With DFT (PBEsol), we obtain for NbNi2Al (P4/mmm, tetragonal) (on the lattice of NbPd2Al) a basal-plane resistivity due to electron-phonon scattering at 300 K of 21.77 μΩ cm, a phonon contribution to the c-axis resistivity at 300 K of 34.97 μΩ cm, a dimensionless electron–phonon coupling λ_el-ph of 0.569 and an average distance an electron travels between collisions at 300 K of 4.113 nm. When unstrained NbNi2Al (Fm-3m) is measured, the electron–phonon coupling constant is 0.52 (by McMillan's formula, McMillan formula). Calculations on WNbMo4 (P-3m1, trigonal) with DFT-LDA (remark: doubtful) yield a density of electronic states g(E) within roughly 0.2 eV on either side of the Fermi level of 0.529 states/eV per atom. With DFT (PBEsol), we obtain for Cd2Br3Cl3 (C2) a one-third of the trace of the high-frequency dielectric tensor of 3.186 and a long-wavelength refractive index n_∞ averaged over polarisation directions of 1.785. Calculations on MgPtZn (Amm2, orthorhombic) with DFT-LDA (remark: doubtful: it includes the strain energy of another functional's geometry) yield a ΔH_f of -0.6 eV per atom.